{"formula": "La₅Pb₃", "sg": "P6₃/mcm, no. 193", "xc": "RPBE", "remark": "doubtful: it includes the strain energy of another functional's geometry", "formation energy [eV per atom]": -0.5, "experiment": "formation enthalpy -577 kJ/mol, or -0.748 eV/atom (300 K, direct isoperibol calorimetry)"}
{"formula": "TlGaPAs", "sg": "Pmm2, no. 25", "case": "(001) plane strained biaxially by -1.5%", "xc": "PBEsol", "remark": "without LO-TO splitting", "highest zone-center phonon [cm⁻¹]": 321}
{"formula": "HfO2", "sg": "Pca21", "case": "+3% biaxial strain in the (001) plane", "xc": "PBE", "computed band gap [eV]": 4.4, "experiment": "unstrained HfO2 (phase not stated): band gap 5.5 eV"}
{"formula": "PtNi5Si3", "sg": "Amm2", "xc": "PBEsol", "remark": "doubtful", "lattice constant a [Å]": 3.068, "lattice constant b [Å]": 10.73, "lattice constant c [Å]": 6.326, "longest distance from Pt to its first shell of neighbours [Å]": 2.390}
{"formula": "NaBiS2", "sg": "R-3m", "case": "+3% uniaxial strain along [11-20]", "xc": "PET-MAD-S 1.6 (machine-learned potential)", "volume [Å³ per atom]": 24}
{"formula": "In₂YAlN₄", "sg": "Ama2, no. 40", "xc": "PBEsol", "remark": "doubtful: it relaxed to a cell whose proportions differ from the given one's by over 8%", "formation energy [eV per atom]": -0.7}
{"formula": "FeCo₂NiB₂", "sg": "Cm, no. 8", "case": "+2% (010) biaxial strain, out-of-plane dimension fixed", "xc": "PBEsol", "spin polarisation near the Fermi level [%]": -49.02, "largest spin moment on one atom [μB]": 2.047, "mean in-plane stress, positive in tension [GPa]": 11.04}
{"formula": "ScPtCu4", "sg": "F-43m", "xc": "LDA", "formation energy [eV per atom]": -0.4}
{"formula": "Ta3W2C5", "sg": "C2/m", "xc": "PBEsol", "shortest distance from Ta to its first shell of neighbours [Å]": 2.186, "longest distance from Ta to its first shell of neighbours [Å]": 2.228}
{"formula": "ZrTiO₄ (zirconium titanate)", "sg": "Cm, no. 8", "case": "ε_[010] = +0.8%, uniaxial", "xc": "rigid-ion Morse (force field)", "volume [Å³ per atom]": 14}
{"formula": "ScAlN₂", "sg": "Pna2₁, no. 33", "case": "(100) plane strained biaxially by -1.5%", "xc": "HSE06", "computed band gap [eV]": 3.5}
{"formula": "NaBiSe₂", "sg": "Imma, no. 74", "xc": "r2SCAN", "remark": "doubtful: it includes the strain energy of another functional's geometry", "formation energy [eV per atom]": -0.8}
{"formula": "La₂FeAlO₆", "sg": "P4/mmm, no. 123", "xc": "SevenNet-0 (machine-learned potential)", "elastic constant C44 [GPa]": 90.53}
{"formula": "GeBi₂Se₂Te₂", "sg": "I4̄m2, no. 119", "xc": "PBE", "formation energy [eV per atom]": -0.1}
{"formula": "Li2MgV3O8", "sg": "P31c", "xc": "PBE+U", "largest spin moment on one atom [μB]": 1.030}
{"formula": "SnGe3Se3Te", "sg": "Pm", "case": "+1.5% uniaxial strain along [010], other dimensions held", "xc": "rev-vdW-DF2", "remark": "doubtful", "electron effective mass [electron masses]": 0.24}
{"formula": "NiSb₂ (nickel diantimonide)", "sg": "Pnnm, no. 58", "case": "(001) plane strained biaxially by +1.2%", "xc": "MACE-MPA-0 (machine-learned potential)", "energy relative to the unstrained cell [meV/atom]": 2.597, "mean in-plane stress, positive in tension [GPa]": 1.532}
{"formula": "LiNbO3-type TiFeO₃", "xc": "WC", "density of states within about 0.2 eV of the Fermi level [states/eV per atom]": 0.397, "spin polarisation near the Fermi level [%]": -99.99, "largest spin moment on one atom [μB]": 3.387, "experiment": "TiFeO3 (R-3): ordered moment 4 μB (for Fe, approximate, neutron diffraction)"}
{"formula": "SrCaAl2O6", "sg": "P4/mmm", "case": "at 6 GPa", "xc": "PET-OMat-S (machine-learned potential)", "volume [Å³ per atom]": 11}
{"formula": "MgAl2TiO6", "sg": "P4/mmm", "xc": "revPBE", "computed smallest direct gap [eV]": 0.973}
{"formula": "B₂NP", "sg": "C2/m, no. 12", "case": "at 1.5 GPa", "xc": "LDA", "volume [Å³ per atom]": 11}
{"formula": "L11 PtCo", "sg": "R3̄m, no. 166", "xc": "WC", "density of states within about 0.2 eV of the Fermi level [states/eV per atom]": 1.014, "mean Fermi velocity [10⁵ m/s]": 4.055, "spin polarisation near the Fermi level [%]": -64.70, "largest spin moment on one atom [μB]": 1.935, "experiment": "PtCo (P4/mmm): ordered moment 1.7 μB (powder, for Co, neutron diffraction)"}
{"formula": "RuSe₂ (ruthenium diselenide)", "sg": "Pnnm, no. 58", "xc": "PBEsol", "remark": "without LO-TO splitting", "highest zone-center phonon [cm⁻¹]": 289}
{"formula": "GaAlO3", "sg": "Cm", "case": "+4.5% uniaxial strain along [100]", "xc": "PBE", "volume [Å³ per atom]": 11}